Computed values

La3Y5Ge3Se5 in Cm was studied in PET-OMat-S (machine-learned potential), where its enthalpy of formation equals -1.55 eV/atom. Within DFT-r2SCAN, the Ru_Sn defect in α-PbO2-type tin dioxide in Pbcn (1 in 8) is found to have a net spin magnetic moment per cell of 2 Bohr magnetons. Within r2SCAN+D3(BJ)-ATM, the AcHO2(1 0 0) surface in P21/m (17.3 Å film) is found to have a computed band gap of 3.49 eV. Within r2SCAN+rVV10, the B_Ge defect in Be2Ge2PAs3 in C2 (1 in 8) (remark: doubtful) is found to have a substitutional energy of 1.00 eV. Within DFT (LDA), a neutral Ag vacancy (14-fold site) in Sc4ZrAg3 in P4/mmm (32-atom cell) is found to have a DOS within ~0.4 eV of EF of 1.192 states/eV per atom. AgSn2Sb in R-3m was studied in DFT-r2SCAN, where its atomic volume equals 26.2 Å³ per atom. In experiments on U3Si (I4/mcm), the volume is 19.77 Å³/atom (diffraction). Within MACE-MPA-0 (machine-learned potential), U3Si in I4/mcm is found to have an atomic volume of 18.9 Å³ per atom. Within MACE-MPA-0 (machine-learned potential), a neutral O interstitial in Ta4Al2CN in P-3m1 (32-atom cell, from the pure elements) is found to have a formation energy E_f of -2.20 eV. Within r2SCAN+rVV10, the BaHOBr(0 1 0) surface in Pnma (10.8 Å film) is found to have a CBM depth below vacuum of 1.07 eV. A neutral Ag vacancy (9-fold site) in Mg6YAg4 in P-6m2 (33-atom cell, from the pure elements) was studied in GAM, where its formation energy E_f equals 0.29 eV. Within WC, the CoNi2Sn4(1 1 0) surface in C2/m (11.3 Å film) is found to have a computed band gap of 0.00 eV. SrZnGe in P-6m2 was studied in DFT-r2SCAN, where its elastic stiffness c33 equals 90.87 GPa, its elastic stiffness c44 equals 28.32 GPa, its Poisson's ratio from the Hill-averaged bulk and shear moduli equals 0.205, its aggregate compressional wave velocity VP equals 4.479 km s⁻¹, its shear sound speed (polycrystalline) equals 2.728 km s⁻¹ and its elastic Debye temperature θD equals 308.2 K. Within DFT-HSE06, a (0001) film of Ni2Sn3 (about 11 Å thick) is found to have a computed band gap of 0.00 eV. Within HISS, the (100) surface of SrRh2Sn2 in I4/mmm (6.6 Å film) is found to have an E_vac − EF of 3.78 eV. the In2GaP2As(0 1 0) surface in Cm (6.1 Å film) was studied in DFT-r2SCAN, where its computed direct band gap equals 1.224 eV. Within DFT-HSE06, a neutral N vacancy (site 2 of 3) in Ti5NbC3N3 in P3m1 (48-atom cell) is found to have a DOS within ~0.4 eV of EF of 0.261 states/eV per atom.